First-principles data

At the EAM (force field) level, PdCo5 (R32) shows a lowest Γ-point phonon frequency excluding acoustic modes (imaginary reported as negative) of 111.4 cm⁻¹.
According to DFT-PBEsol, Nb3AsP2 (Cm) (biaxially strained by +4.5% in the (001) plane) has a calculated E_gap of 0.0 eV.
According to PBE+D3(BJ), beta-tridymite SiO2 (remark: doubtful) has a directionally averaged hole effective mass (harmonic mean) of 1.471 m₀.
According to DFT-PBE, PbSr2O3 (Immm) has a ΔHf of -2.0 eV per atom.
According to DFT-PBEsol, GaBNSb (Pmm2) has a DOS within ~0.2 eV of EF of 0.182 states/eV per atom and an average vF of 8.479 10⁵ m/s.
According to rSCAN, InCu3 (Pm-3m) (fixed Ag3In cell) has a calculated E_gap of 0.0 eV.
At the DFT (LDA) level, HfOS (P213) (remark: doubtful: the k-points may have missed a band edge, or a crossing of bands) shows an average electron effective mass of 1.01 m₀.
According to hybrid DFT (HSE06), HfPtSe4 (P2/m) (+2.4% biaxial strain in the (100) plane) (remark: doubtful) has a calculated Eg (direct) of 1.095 eV.
At the DFT (LDA) level, cubic Na2S (biaxially strained by -0.8% in the (001) plane) shows a calculated E_gap of 2.2 eV.
According to LAK, Ta2O5 (I4/mmm) has a calculated Eg (direct) of 2.322 eV. When Ta2O5 (Amm2) is measured, the band gap is 4.0 eV (powder, diffuse reflectance).
According to DFT-PBE, CuZn2O3 (P3m1) (P3m1 order with 17% unlike pairs) has an atomic volume of 12 Å^3/atom.
According to DFT (r2SCAN), In6GaPAs6 (R3m) has an atomic volume of 27 Å^3/atom.
At the PET-OMat-S (machine-learned potential) level, ordered TaW0.5Mo0.5P2 (Pm) shows an atomic volume of 15 Å^3/atom.
At the PBE+D3(BJ) level, MoTaSSe3 (P3m1) shows a DOS within ~0.2 eV of EF of 0.442 states/eV per atom.
According to DFT-PBE, calcite-type InBO3 (R-3c) (-0.5% biaxial strain in the (0001) plane) has an atomic volume of 11 Å^3/atom. Experiment gives unstrained InBO3 (R-3c) a volume of 10.36 Å³/atom (296 K, diffraction).
At the DFT-PBEsol level, CrWNb2N4 (Pmm2) shows an atomic volume of 10 Å^3/atom.
At the DFT-PBEsol level, CsCl-type FeV shows a crystal density of 7.754 g/cc, a mean nearest-neighbour (NN) spacing of 2.458 Å, a cell length a of 2.838 Å and a ⟨dNN⟩ (V site, 8-fold coordination) of 2.458 Å. Experiment gives FeV (Pm-3m) a = 2.91 Å (diffraction).
At the LAK level, MgSb2 (I4/mmm) shows a DOS within ~0.4 eV of EF of 0.461 states/eV per atom.
According to DFT-PBEsol, β-Sn3N4 (P63/m) (-1.5% uniaxial strain along [0001]) (remark: doubtful: the gap is so narrow that the bands may be crossed or inverted) has a calculated E_gap of 0.1 eV. In the lab, unstrained Sn3N4 (γ, spinel, Fd-3m) shows a band gap of 1.6 eV (direct, approximate).
According to DFT-PBEsol, ordered YSc0.5In0.5N2 (P2/m) ((010) plane strained biaxially by -1.5%, remaining dimensions unchanged) (remark: doubtful) has a static εr of 55.
At the HSE06@PBE level, a two-dimensional crystal of Bi2SeTe2 (uniaxial strain of -2% in the sheet plane, transverse to the shortest primitive vector) (remark: doubtful) shows an EA of 4.6 eV.
At the GW (G₀W₀@PBE) level, ordered WS1.25Se0.75 (Pm) (Pm atomic arrangement with 45% mixed pairs) shows a calculated Eg (direct) of 1.645 eV.
At the PW91 level, a two-dimensional crystal of BP (remark: without LO-TO splitting) shows an ω_max(Γ) of 959 cm⁻¹.
According to DFT-PBE, ordered Cs0.5Rb0.5CdF3 (Fm-3m) has an atomic volume of 19 Å^3/atom.